Computed values

Mn3CdN (Pm-3m, no. 221) | GGA-PBEsol (remark: not the ground state) | formation energy: -0.13 eV/atom
Ti4AlGeN2 (P-6m2, no. 187) | r2SCAN meta-GGA | volume: 12.9 Å³/atom
Zn2Al2Se3Te2 (P-3m1, no. 164) | LDA+U | electron effective mass: 0.27 m_e
Sc3SiN (P4/mbm) | MACE-MPA-0 (machine-learned potential) | bulk modulus: 116 GPa
Mg2Zn3CdSe4Te2 (P1, no. 1) | GGA-PBEsol (remark: without LO-TO splitting) | highest zone-center phonon: 287 cm-1
zinc-blende ZnSe, ε_[001] = -3%, uniaxial | r2SCAN meta-GGA (remark: without LO-TO splitting) | highest zone-center phonon: 208 cm-1 [lab value: unstrained ZnSe (zincblende, F-43m): highest zone-centre phonon = 207 cm⁻¹ (Raman scattering)]
CuInSe2 (P3m1, no. 156) | PET-OMAD-S (machine-learned potential) | bulk modulus: 56 GPa [lab value: CuInSe2 (I-42d): bulk modulus = 75 GPa]
A15 Ta3Au | DFT-LDA | volume: 17.0 Å³/atom [lab value: volume = 17.78 Å³/atom (diffraction)]
LaHgHfP3 (P21/m, no. 11) | GGA-PBEsol | formation energy: -0.88 eV/atom
In2Al2N3Sb (Pmm2, no. 25) | r2SCAN meta-GGA | formation energy: -0.46 eV/atom
CaCu4Sn (F-43m, no. 216) | r2SCAN meta-GGA | density: 7.388 g/cm³ | mean distance to the nearest neighbour: 2.687 Å | lattice constant a: 7.187 Å | mean distance from the Sn site to its 16 nearest neighbours: 3.013 Å
Ga4Al2Sb3As3 (P-4m2, no. 115) | r2SCANh | calculated band gap: 1.06 eV
Cu3AuSn4Sb4 (P-43m, no. 215) | GGA-PBEsol | shear modulus (Hill average): 10.44 GPa | Young's modulus (Hill average): 29.93 GPa | energy of mixing from AuSnSb and CuSnSb in the F-43m structure: 8.865 meV/atom | Poisson's ratio (Hill average): 0.434
Ba3CoO6 (C2/m, no. 12), at the lattice parameters of Ba3IrO6 | HSE12s | largest spin moment on one atom: 2.222 μB
Ga2CS (I-42d, no. 122) | HSE06 hybrid DFT | calculated band gap: 2.54 eV
CaTiIr2 (P4/mmm) | MS2 | calculated band gap: 0.00 eV
Li5VO5 (C2/m) | r2SCAN meta-GGA | calculated band gap: 1.72 eV
Cd2AsI (I-42d, no. 122) | GGA-PBEsol (remark: doubtful) | static dielectric constant: 13.2
ScZrNi4Al2 (P-6m2, no. 187) | r2SCAN meta-GGA | volume: 14.4 Å³/atom
Li5PS (P4/mmm) | GGA-PBEsol | hole mass (harmonic mean over directions): 0.432 m_e | shear modulus (Hill average): 38.77 GPa | Young's modulus (Hill average): 89.84 GPa | elastic constant C11: 108.9 GPa | elastic constant C12: -1.12 GPa
Au4Al3 (I4/mmm) | r2SCAN meta-GGA | volume: 16.5 Å³/atom
Hf2TiSiC4 (P3m1) | HSE06 hybrid DFT | calculated band gap: 1.60 eV
FeZn2Cu (P4/mmm, no. 123) | TM | magnetic moment: 0.52 μB/atom
Cd2GeSiAs4 (I-42m) | HSE06 hybrid DFT | volume: 24.7 Å³/atom